Calculated properties

InGa$_3$Al$_2$N$_6$ (indium gallium aluminum nitride) in Cm, monoclinic, under uniaxial strain of +1% in the [010] direction by rSCAN → calculated energy gap 2.30 eV
YGa$_2$AlP$_4$ (yttrium gallium aluminum phosphide) in Pm, monoclinic by HSE06@PBE → calculated energy gap 1.72 eV
PtReS4 in P2/m by optB88-vdW → calculated energy gap 0.00 eV
CdSn$_4$SSe$_4$ in Imm2, orthorhombic by DFT-PBE → calculated energy gap 0.32 eV
HfPtSi (hafnium platinum silicide) in Pnma, orthorhombic, +1.5% isotropic strain within the (001) plane by HSEsol → calculated energy gap 0.00 eV
KY$_2$CuS$_4$ (potassium yttrium copper sulfide) in Cmcm, orthorhombic by DFT-r2SCAN → calculated energy gap 1.14 eV
Hf-Au compound Hf$_2$Au in I4/mmm, tetragonal, -1.5% isotropic strain within the (001) plane by SCAN → calculated energy gap 0.00 eV
β-GaSe in P63/mmc, +1.6% biaxial strain in the (0001) plane by HSE06@PBE → calculated energy gap 1.19 eV [measured: unstrained GaSe (P63/mmc): band gap = 2.01 eV (295 K, photoluminescence peak)]
Ba$_2$ZrTiO$_6$ (barium zirconium titanium oxide) in P4/mmm, tetragonal, under uniaxial strain of -0.75% in the [110] direction by revPBE → calculated energy gap 1.85 eV [measured: unstrained Ba2ZrTiO6 (alloy, Pm-3m): band gap = 3.3 eV (diffuse reflectance)]
BeTeO$_4$ in I$\bar{4}$, tetragonal, shear strain of +1.8% between the [100] and [001] directions by HSE06@PBE → calculated energy gap 4.72 eV
HfTe2 in P-3m1, at 8 GPa by r2SCAN+rVV10 → calculated energy gap 0.00 eV
K2NaSbCl6 in Fm-3m by HSEsol → calculated energy gap 3.83 eV
W2TeO9 in Cmmm by GLLB-SC → calculated energy gap 2.16 eV
GaScBAs$_3$ in P6$_3$mc, hexagonal, with the lattice vectors of GaAlBAs$_3$ by DFT (LDA) → calculated energy gap 0.00 eV
LiBiHf2O6 in P4/mmm by WC → calculated energy gap 1.80 eV
SnSi$_7$ (tin silicide) in R3, rhombohedral, under an applied pressure of 4.5 GPa by TASK → calculated energy gap 0.00 eV
Sr$_2$NbTiO$_6$ (strontium niobium titanium oxide) in I4/m, tetragonal by PW91 → calculated energy gap 0.00 eV
LuBiAl2O6 in P4/mmm, at 2.5 GPa by SCAN → calculated energy gap 3.09 eV
MgHf$_2$O$_5$ (magnesium hafnium oxide) in Cmcm, orthorhombic, under an applied pressure of 7.5 GPa by SCAN → calculated energy gap 5.52 eV
MgCdZn2S4 in P3m1, +1.5% biaxial strain in the (0001) plane by WC → calculated energy gap 1.72 eV
Sc$_2$AlGaSb$_4$ (scandium aluminum gallium antimonide) in P4/mmm, tetragonal by MS2 → calculated energy gap 0.00 eV
YAl$_4$GaN$_6$ (yttrium aluminum gallium nitride) in P3m1, trigonal by HSE06@PBE → calculated energy gap 3.73 eV
Co$_4$NiGe (cobalt nickel germanide) in P$\bar{6}$m2, hexagonal by MS2 → calculated energy gap 0.00 eV
palladium diphosphide in C2/c, monoclinic by TASK → calculated energy gap 0.68 eV [measured: band gap = 0.65 eV]
HgZnS$_2$ (mercury zinc sulfide) in P3m1, trigonal, with the lattice vectors of HgZnSe$_2$ by DFT-PBE (remark: doubtful: the gap is so narrow that the bands may be crossed or inverted) → calculated energy gap 0.14 eV
MoReS$_4$ (molybdenum rhenium sulfide) in Pm, monoclinic, under uniaxial strain of -0.5% in the [100] direction by PW91 → calculated energy gap 0.00 eV
Al$_3$PAs$_2$ in P3m1, trigonal by DFT (LDA) → calculated energy gap 1.25 eV
Cu-Co-Al compound Cu$_2$CoAl in P3m1, trigonal, with the lattice vectors of Ir$_2$CoAl by LDA (VWN) → calculated energy gap 0.00 eV
wurtzite zinc monoselenide by DFT-PBE → calculated energy gap 1.19 eV [measured: band gap = 2.87 eV (at 15 K, by transmission spectroscopy, on a single crystal)]
hexagonal boron nitride, +1.5% isotropic strain within the (0001) plane by HSE06@PBE → calculated energy gap 4.70 eV [measured: unstrained BN (hexagonal, P63/mmc): band gap = 6.4 eV (approximate)]
Ba$_2$AlSbO$_6$ in P4/mmm, tetragonal by HSEsol → calculated energy gap 1.37 eV
rutile tin(IV) oxide in P4$_2$/mnm, tetragonal by GLLB-SC → calculated energy gap 3.34 eV [measured: band gap = 3.6 eV (n-type)]